{"compound": "Cu₁₁V₆O₂₆", "space_group": "P1̄", "method": "r²SCAN", "total magnetic moment per atom [μB per atom]": 0.00}
{"compound": "Lu2V2O7", "space_group": "P1", "method": "r2SCAN+U", "total magnetic moment per atom [μB per atom]": 0.18, "lab value": "Lu2V2O7 (Fd-3m): net moment = 0.176 μB/atom (at 5 K, by magnetisation measurements, on a polycrystal)"}
{"compound": "BaAgF₆", "space_group": "R3̄m", "method": "r²SCAN", "total magnetic moment per atom [μB per atom]": 0.12}
{"compound": "RuOF₃", "space_group": "P2₁2₁2₁", "method": "r²SCAN", "total magnetic moment per atom [μB per atom]": 0.00}
{"compound": "Suzuki-type Li₆VCl₈", "method": "r2SCAN+U", "total magnetic moment per atom [μB per atom]": 0.00}
{"compound": "Sr₃Cu₂Fe₂O₅Se₂", "space_group": "I4/mmm", "method": "r²SCAN", "total magnetic moment per atom [μB per atom]": 0.00}
{"compound": "NaNpF₄", "space_group": "I4₁/amd", "method": "r²SCAN", "total magnetic moment per atom [μB per atom]": 0.00}
{"compound": "Ba₄Ir₃O₁₀", "space_group": "Cmce", "method": "r²SCAN", "total magnetic moment per atom [μB per atom]": 0.06}